Föppl-structure lithium peroxide, +1.5% biaxial strain in (0001), no Poisson relaxation by PBE0@PBE → theoretical minimum direct band gap 5.250 eV [measured: unstrained LiO (P63/mmc): optical gap 3.0 eV (powder, 295 K, UV/Vis diffuse reflectance)]
La2TiScO6 (space group P4/mmm) by DFT-PBEsol → density 6.209 g/cm³, ⟨d_NN⟩ 2.129 angstrom, a 3.971 angstrom, unit-cell parameter c 7.914 angstrom, average of the 6 shortest interatomic distances from the Sc site 2.002 angstrom